Computed values

We ran MS1 on trigonal In2Cu3 (P-3m1) (at the lattice parameters of Ag3In2) and found that its density of states within about 0.2 eV of the Fermi level is 0.297 states/eV per atom.
We ran r2SCAN meta-GGA on orthorhombic SnCa2O4 (Pbam) (biaxial ε∥ = -3%, (001) plane) and found that its lowest optical phonon at the zone centre (negative if imaginary) is 113.4 cm⁻¹.
When monoclinic BiSbSTeSe (Cm) (biaxial ε∥ = -1%, (100) plane) is calculated with PET-OMat-S+D3(BJ) (machine-learned potential) (remark: without LO-TO splitting), the top optical phonon is 240 cm⁻¹.
When InGaAl2N4 (R-3m) is calculated with rev-vdW-DF2, the calculated smallest direct gap is 2.455 eV.
We ran GGA-PBEsol on orthorhombic MoWV2Si4 (Pmm2) and found that its density of states within about 0.2 eV of the Fermi level is 0.665 states/eV per atom.
We ran r2SCAN+SOC on trigonal PbMg2S3 (P-3m1) and found that its calculated smallest direct gap is 2.089 eV.
When CdHgZnS3 (Pmm2) is calculated with r2SCAN meta-GGA, the mean electron mass is 0.12 electron masses.
We ran HSE06 hybrid DFT on tetragonal AlZrC (P4/nmm) and found that its calculated band gap is 0.00 eV.
When orthorhombic MgTe (Cmc2_1) is calculated with GGA-PBEsol, the volume is 33.4 Å³ per atom. In the lab, MgTe (P63mc) shows a volume of 33.00 Å³/atom (diffraction).
We ran HSEsol+SOC on orthorhombic VTi2 (Cmcm) (remark: doubtful: the k-mesh, or the interpolation on it, may be too coarse) and found that its density of states within about 0.2 eV of the Fermi level is 0.744 states/eV per atom.
When monoclinic La3Cs3Te5S (Cm) is calculated with r2SCAN meta-GGA, the highest zone-centre vibration of the computed cell is 186.0 cm⁻¹ and the energy of mixing from CsLaTe2 and CsLaS2 in the R3m structure is 10.27 meV/atom.
We ran r2SCAN meta-GGA on tetragonal Zn3Ni2Rh (P4/mmm) and found that its energy of formation is -0.32 eV per atom.